First-principles data

| Formula | Symmetry | System | Functional | Remark | Result | experiment |
|---|---|---|---|---|---|---|
| rhombohedral Pb3Ge2SeTe4 | No. 160 | - | LDA | - | calculated E_g (direct) 0.414 eV | - |
| rhombohedral Na2LiRhCl6 | No. 146 | under uniaxial strain of -0.8% in the [0001] direction | r²SCAN+rVV10+SOC | - | calculated E_g (direct) 2.256 eV | - |
| SnSiO4 | Cmmm | at 10 GPa | DD-r²SCANH | - | calculated E_g (direct) 5.947 eV | - |
| trigonal Cs3LiMoWO8 | No. 156 | - | DD-RSH-CAM | - | calculated E_g (direct) 8.568 eV | - |
| InAl2P3 | Imm2 | -1.2% biaxial strain in the (001) plane | M05 | - | calculated E_g (direct) 3.436 eV | - |
| rhombohedral COSe | No. 160 | lattice parameters set to COS values | r²SCAN+rVV10 | - | calculated E_g (direct) 4.125 eV | - |
| monoclinic MgCd2PClI2 | No. 6 | lattice parameters set to MgCd2AsClI2 values | r2SCAN | - | calculated E_g (direct) 2.013 eV | - |
| monoclinic Hf3Se4Te2 | No. 12 | - | HISS | - | calculated E_g (direct) 1.091 eV | - |
| triclinic InAsS3Se | No. 1 | - | HSE06 | - | calculated E_g (direct) 3.018 eV | - |
| orthorhombic Zn3TeS2 | No. 24 | (001) biaxial strain, ε = +3% | HSE06 | - | calculated E_g (direct) 1.704 eV | - |
| tetragonal SrHfNiAs2 | No. 119 | - | r²SCAN+rVV10 | doubtful: the gap is so narrow that the bands may be crossed or inverted | calculated E_g (direct) 0.129 eV | - |
| rhombohedral LiH3N3C3O3Cl | No. 160 | - | HSE06 | - | calculated E_g (direct) 6.440 eV | - |
| trigonal CsScSe2 | No. 164 | - | LDA+SOC | - | calculated E_g (direct) 1.164 eV | - |
| orthorhombic Mg2Pb4S5Se | No. 25 | - | HSE06 | - | calculated E_g (direct) 1.505 eV | - |
| monoclinic LiGaSTe | No. 9 | - | r²SCAN0 | - | calculated E_g (direct) 3.993 eV | - |
| tetragonal PbO | - | (110) biaxial strain, ε = +3% | B3PW91 | - | calculated E_g (direct) 3.423 eV | unstrained PbO (P4/nmm): smallest direct gap = 2.84 eV (300 K, optical absorption) |
| monoclinic Li5CuO4 | No. 12 | (100) biaxial strain, ε = -0.5% | HSE06 | - | calculated E_g (direct) 3.177 eV; strain energy 0.259 meV per atom; mean in-plane stress σ_∥ (positive = tensile) -0.887 GPa | - |
| monoclinic CaZrSn2O7 | No. 5 | lattice parameters set to CaZrTi2O7 values | r2SCAN | - | calculated E_g (direct) 3.673 eV | - |
| orthorhombic Zn2GeO4 | No. 65 | - | HSE06 | - | calculated E_g (direct) 3.070 eV | Zn2GeO4 (R-3): band gap = 4.9 eV (300 K) |
| tetragonal Li2MgGeTe4 | No. 82 | - | PBEsol0 | - | calculated E_g (direct) 2.871 eV | - |
| monoclinic Rb2ThSnS4 | No. 10 | - | vdW-DF-cx | - | calculated E_g (direct) 1.746 eV | - |
| trigonal SrRhO6I | No. 149 | - | HSE06 | - | calculated E_g (direct) 3.613 eV | - |
| Sr2GeO4 | I4/mmm | - | RS-DDH+SOC | - | calculated E_g (direct) 5.853 eV | - |
| InGaTe2 | P3m1 | -2.4% biaxial strain in the (0001) plane | HSE06+D3(BJ) | - | calculated E_g (direct) 1.486 eV; strain energy 9.871 meV per atom; mean in-plane stress σ_∥ (positive = tensile) -2.198 GPa | - |